Calculated properties

Within r²SCAN+rVV10, Fe2AsI (R3m) is found to have a magnetization M of 1.37 Bohr magnetons per atom.
Within WC, tetragonal Mo$_{2}$CrPtN (No. 123) is found to have a magnetization M of 0.09 Bohr magnetons per atom.
Within LAK, Ta3Ir2 (P4/mmm) is found to have a density of electronic states g(E) within roughly 0.2 eV on either side of the Fermi level of 0.778 states/eV per atom.
monoclinic Ga$_{2}$PAs (No. 8) was studied in TASK, where its theoretical E$_{g}$^dir equals 2.198 eV. In experiments on GaP0.5As0.5 (alloy, F-43m), the smallest direct gap is 2.04 eV (polycrystal, 1e+17 carriers per cm³, 300 K, electroreflectance).
trigonal W$_{2}$Ru (No. 164) was studied in GGA-PBEsol, where its enthalpy of formation equals 0.22 eV/atom.
rhombohedral La$_{4}$CuAg$_{2}$Ga (No. 166) was studied in SevenNet-l3i5 (machine-learned potential) (remark: without LO-TO splitting), where its highest Γ-point phonon frequency equals 93 cm-1.
Within r²SCAN, monoclinic BaCa$_{3}$O$_{12}$ (No. 5) is found to have a volume per atom of 13.4 A^3/atom.
hcp Co (No. 194) was studied in MEAM (force field), where its volume per atom equals 11.1 A^3/atom. In experiments on it, the volume is 11.08 Å³/atom (diffraction).
Sb5Ga3As8 (Pmm2) was studied in HSE, where its theoretical energy gap equals 0.00 eV.
Within HSE06+D3, monoclinic In$_{2}$Ga$_{4}$TeS$_{3}$Se$_{2}$ (No. 8) ([010], [001] shear strain component = +4.5%) is found to have a theoretical energy gap of 1.97 eV.
Within r²SCAN, rhombohedral V$_{2}$Si$_{5}$C$_{7}$ (No. 160) is found to have a volume per atom of 10.7 A^3/atom.
Within HSE06+D3(BJ), hexagonal TiMo$_{2}$TaS$_{8}$ (No. 187) is found to have a theoretical energy gap of 0.00 eV.